RuMgGe (I4mm); r2SCAN+rVV10; volume per atom: 15.0 A^3/atom
Heusler SnCo₂Sc; r²SCAN; volume per atom: 15.0 A^3/atom; vs experimental value: volume 14.81 Å³/atom (diffraction)
Ag₃LiTe₄ (Pnma); r2SCAN+rVV10; volume per atom: 25.8 A^3/atom
V2Ni2Al (I4/mmm); PBE; volume per atom: 12.6 A^3/atom
Be₂CoAs (P4/nmm); r²SCAN; volume per atom: 13.5 A^3/atom
LiAs (P212121); r²SCAN; volume per atom: 18.6 A^3/atom; vs experimental value: LiAs (P21/c): volume 18.01 Å³/atom (diffraction)
Tc₄PH₃ (R3m); r²SCAN; volume per atom: 9.3 A^3/atom
Hg₂La₂I (P6₃/mmc); r2SCAN+rVV10; volume per atom: 31.7 A^3/atom